Computed values

## Au₂BaLaSn₂ (P3̄m1), +1.5% uniaxial strain along [0001]
TPSS results
V/N: 29 Å³ per atom

## CsNa₂O₄Sb (I4̄2m)
SevenNet-0+D3(BJ) (machine-learned potential) results
remark: without LO-TO splitting
highest-frequency Γ mode without LO–TO splitting: 698 cm-1

## Y2Rh2Sb (Immm)
PET-OMat-S (machine-learned potential) results
remark: without LO-TO splitting
highest-frequency Γ mode without LO–TO splitting: 186 cm-1

## NiO₆V₂ (C2/m)
HSE06 results
maximum site-projected spin moment: 1.748 μB

## GeNi₅ (Cmmm), on the lattice of Ni5Si
PBEsol+DMFT results
largest long-lived d-shell local moment in the paramagnetic state: 0.157 μB
maximum instantaneous local moment of a d shell: 1.014 μB
quasiparticle mass enhancement: 1.673

## Co₄MoTa (F4̄3m)
SevenNet-l3i5 (machine-learned potential) results
V/N: 12 Å³ per atom

## As₂BaCa₈P₄ (P1)
WC results
remark: doubtful: it includes the strain energy of another functional's geometry
formation enthalpy: -1.1 eV/atom

## Ti3Ta2NbMn3Ru3 (Cmm2)
r2SCAN results
formation enthalpy: -0.4 eV/atom

## AlTe (R3m)
r2SCAN+D3(BJ) results
calculated min. direct gap: 2.234 eV

## NbS₄Sn (P2/m)
rVV10 results
V/N: 23 Å³ per atom

## As₂SiV₃Zr₃ (P6̄2m), on the lattice of Zr3Ti3SiAs2
HSE06 results
calculated E_gap: 0.0 eV

## Ni₂PtSi₄ (R3̄m), at 3 GPa
MACE-MPA-0 (machine-learned potential) results
remark: without LO-TO splitting
highest-frequency Γ mode without LO–TO splitting: 366 cm-1

## ordered Al₂S₂Te₀.₅Se₀.₅ (Imm2)
PET-OMAD-S (machine-learned potential) results
V/N: 25 Å³ per atom

## N₂SiZn (P3m1), +1.5% uniaxial strain along [11-20]
LDA results
calculated min. direct gap: 0.859 eV

## ScCuS2 (R3m)
PBEsol results
formation enthalpy: -1.3 eV/atom

## AgMoNb₂Ru₄ (P4/mmm)
LDA results
mean density of states in a window of roughly ±0.2 eV centred on EF: 0.800 states/eV per atom

## cubic O₂Th, at 3 GPa
PBEsol results
V/N: 14 Å³ per atom
experiment: O2Th (Fm-3m) at ambient pressure: volume 14.57 Å³/atom (diffraction)

## F₅P (P6₃/mmc), at 1 GPa
r2SCAN+D3(BJ) results
V/N: 12 Å³ per atom

## CoRuY₄ (I422)
r2SCAN results
a-axis lattice constant: 6.779 Å
lattice parameter c: 6.249 Å
calculated density: 5.963 g/cm3
mean distance to the closest neighbouring atom: 2.933 Å
mean interatomic distance between cobalt and its 10 nearest neighbouring atoms: 2.971 Å

## Cu₄Rh (I4/mmm)
r2SCAN results
ρ × λ parallel to the c axis: 10.95 10⁻¹⁶ Ω m²

## PtSr₄ (P2/m), on the lattice of Ba4Pt
HSE06 results
remark: without LO-TO splitting
highest-frequency Γ mode without LO–TO splitting: 112 cm-1

## TiZrGe (Ima2), on the lattice of TiNbGe
r2SCAN results
mean density of states in a window of roughly ±0.2 eV centred on EF: 0.469 states/eV per atom
orientationally averaged unscreened plasma frequency: 3.449 eV
directionally averaged resistivity–mean free path product: 19.06 10⁻¹⁶ Ω m²

## B₅In₂N₆P (R3m), on the lattice of Ga2B5N6P
PBEsol results
mean density of states in a window of roughly ±0.4 eV centred on EF: 0.159 states/eV per atom

## NiTi₂W (Fm3̄m)
LDA results
remark: without LO-TO splitting
highest-frequency Γ mode without LO–TO splitting: 285 cm-1

## MgPb₃Se₆Sn₂ (P3m1), +3.6% shear strain between [11-20] and [1-100]
PBEsol results
frequency of the lowest Γ-point optical mode (negative values denote imaginary frequencies): 28.83 cm-1

## IRb (P6₃/mmc)
PBEsol results
polycrystalline shear wave velocity: 1.158 km s⁻¹
ΘD (elastic): 105.5 K
experiment: IRb (B1, Fm-3m): transverse speed of sound 1.16 km/s (polycrystal); IRb (Fm-3m): Debye temperature 102 K (from elastic constants)

## cristobalite-type AlO₄P (I4̄), +0.75% uniaxial strain along [100]
LDA results
calculated min. direct gap: 5.560 eV

## GaY₃Zn₂ (P4/mmm)
r2SCAN results
V/N: 23 Å³ per atom

## Hf3NbN4 (P-6m2)
r2SCAN results
calculated E_gap: 0.0 eV

## BaSrZnGe (R3m)
LDA results
formation enthalpy: -0.4 eV/atom

## Rh₃Ru (P6̄m2)
AM05 results
formation enthalpy: 0.0 eV/atom

## ordered Sn₀.₃₇₅Si₀.₆₂₅ (R3m)
MACE-MPA-0 (machine-learned potential) results
formation enthalpy: 0.1 eV/atom